Computed values

formula	symmetry	case	method	remark	net magnetization [μB/atom]	lab value
ε-LiV$_{2}$O$_{5}$	-	-	PBEsol	-	0.12	-
PtCo5Si3	Amm2	on the lattice of PtPd5Si3	LDA	-	0.51	-
Sr$_{2}$Ni$_{6}$Au$_{3}$	R-3c, #167	-	PBE	-	0.24	-
TaCo$_{2}$Ni	Pmm2, #25	-	PBE	-	0.56	-
Mg16GdGa12	I-43m	-	PBE+U	-	0.25	-
Ni$_{3}$Cu$_{3}$InSn	Pmm2, #25	-	r²SCAN	-	0.09	-
Re$_{3}$Mn$_{3}$In$_{2}$C$_{2}$	P4mm, #99	-	PBEsol	not the ground state	0.65	-
Heusler MnFe$_{2}$Si	-	under uniaxial strain of +1% in the [111] direction	LDA	-	0.75	unstrained MnFe2Si (Fm-3m): saturation moment per atom = 0.55 μB (polycrystal, 3 K, vibrating sample magnetometry)
CrP	Fm-3m	-	PBEsol	-	1.28	-
HMnO$_{2}$	Pmn2$_{1}$, #31	-	PBEsol+U	not the ground state	1.00	-
ScLaCrGa$_{6}$	F-43m, #216	-	PBE	-	0.19	-
HfTa$_{2}$Mn$_{2}$Ga$_{6}$	Pmmn, #59	-	PBE	-	0.38	-